With PET-OMat-S+D3(BJ) (machine-learned potential), we obtain for ordered NI0.5Br0.5Cl (P-1, triclinic) a bulk modulus of 5 GPa.
Calculations on CrWN2 (Pmm2) with GGA-PBEsol yield a ΔE_f of -0.52 eV atom⁻¹.
With HSE, we obtain for B20 RuGe (P213, cubic) (-1% uniaxial deformation along [111]) (remark: doubtful) a computed smallest direct gap of 0.660 eV. When unstrained RuGe (B20 cubic, P213) is measured, the band gap is 0.15 eV (ceramic, electrical resistivity).
Calculations on MgIn2SnN4 (I-42m) with HSE12 yield a computed smallest direct gap of 1.726 eV.
With r²SCAN, we obtain for LaLi2NaSb2 (P-3m1, trigonal) an effective mass of electrons of 0.41 m_0.
With SevenNet-l3i5 (machine-learned potential), we obtain for MgHfAg4 (Cmmm) (at 1.5 GPa) (remark: without LO-TO splitting) a maximum zone-center phonon frequency (no LO-TO splitting) of 225 cm-1.
With GW (G0W0 from PBEsol), we obtain for silicon(IV) bromide (SiBr4) (I-42m, tetragonal) (at p = 1 GPa) a computed E_g of 6.63 eV.
With r²SCAN, we obtain for MgAl2SnO6 (R3) (+1% biaxial strain in the (0001) plane) a V/N of 9.8 Å³/atom.
With M11, we obtain for AlSb2O4Br (P4/mmm) a computed E_g of 7.24 eV.
Calculations on AlWTi (I4mm, tetragonal) with HSE yield a bulk modulus of 173 GPa.
Calculations on MgTiPtCu (F-43m) with LDA yield a density of states within about 0.2 eV of the Fermi energy of 0.824 states/eV per atom and an avg. Fermi velocity v_F of 3.054 10⁵ m/s.
Calculations on ordered Ga0.2Al0.8Sb (R3m, rhombohedral) with r²SCAN (remark: doubtful) yield a c-axis lattice thermal conductivity at room temperature of 28.81 W m-1 K-1.